Simulation summary

We ran r2SCAN on Zr2ZnGa5 (I4/mmm) and found that its volume is 16.7 Å3/atom.
We ran r2SCAN on trigonal KSc3Zr2S6 (#164) and found that its volume is 19.3 Å3/atom.
We ran r²SCAN+rVV10 on tetragonal CsSrSb (#129) and found that its volume is 47.2 Å3/atom.
When Lu3GeV7WO24 (P1) is calculated with HSE06, the volume is 11.5 Å3/atom.
We ran r2SCAN on hexagonal NiRh3 (#194) and found that its volume is 13.2 Å3/atom.
When NiAs-type BaO (#194) is calculated with r²SCAN0, the volume is 20.3 Å3/atom.
When triclinic Mo3SClF23 (#1) is calculated with optB86b-vdW, the volume is 15.1 Å3/atom.
We ran r2SCAN on orthorhombic Fe3Rh2Ga (#71) and found that its volume is 12.9 Å3/atom.
When Y11MnW12O48 (P2/m) is calculated with r²SCAN+U, the volume is 12.9 Å3/atom.
When trigonal SrBe2BO4F (#159) is calculated with r2SCAN, the volume is 8.8 Å3/atom.
We ran r2SCAN on trigonal La7RhTi7NbSb8O48 (#143) and found that its volume is 13.4 Å3/atom.
We ran r²SCAN+rVV10 on triclinic NaCr4Tc(CO)20(C2HNF2)3(CN)F2 (#1) and found that its volume is 13.3 Å3/atom.
When triclinic Na2Lu4Si8PN17 (#1) is calculated with r2SCAN, the volume is 11.8 Å3/atom.
When orthorhombic Ti4CuAu3 (#59) is calculated with r2SCAN, the volume is 16.2 Å3/atom.
When tetragonal CoNiBeSi (#99) is calculated with r2SCAN, the volume is 9.7 Å3/atom.
When YHfGe (P4/nmm) is calculated with r2SCAN, the volume is 22.8 Å3/atom.
We ran r²SCAN+rVV10 on wurtzite-derived Zn2SbN3 and found that its volume is 12.8 Å3/atom.
We ran r2SCAN on tetragonal TiPd4Zn3 (#139) and found that its volume is 14.3 Å3/atom.
We ran HSE06 on monoclinic Li2GaBS4 (#7) and found that its volume is 17.4 Å3/atom.
When rhombohedral BiScO3 (#148) is calculated with r2SCAN, the volume is 16.2 Å3/atom. Experimentally, BiScO3 (C2) has a volume of 13.73 Å³/atom (diffraction).
When tetragonal WMn4Ni8Hg8 (#83) is calculated with r2SCAN, the volume is 17.1 Å3/atom.
We ran r2SCAN on cubic BaSi2Te5 (#227) and found that its volume is 37.4 Å3/atom.
When trigonal Rb3Sc8S12 (#164) is calculated with r²SCAN+rVV10, the volume is 22.4 Å3/atom.
We ran r²SCAN+rVV10 on tetragonal Cs5Na4Te4 (#139) and found that its volume is 43.4 Å3/atom.